{"formula": "AlN", "sg": "Pmn21", "xc": "r²SCAN", "elastic shear modulus [GPa]": 123, "Young's modulus of elasticity [GPa]": 306, "measured": "AlN (P63mc): shear modulus 128 GPa (isotropic average); AlN (phase not stated): Young's modulus 320 GPa (298 K, sintered engineering ceramic, bending)"}
{"formula": "triclinic Cs₅TlSc₂(BO₃)₄", "sg": "No. 2", "xc": "r²SCAN", "elastic shear modulus [GPa]": 11, "Young's modulus of elasticity [GPa]": 28}
{"formula": "LiPdAs", "sg": "P63/mmc", "xc": "r²SCAN", "elastic shear modulus [GPa]": 22, "Young's modulus of elasticity [GPa]": 61}
{"formula": "chalcopyrite MgSiN2", "sg": "I-42d", "xc": "r2SCAN+rVV10", "elastic shear modulus [GPa]": 106, "Young's modulus of elasticity [GPa]": 267, "measured": "MgSiN2 (Pna21): shear modulus 113 GPa (powder), Young's modulus 281 GPa (ceramic)"}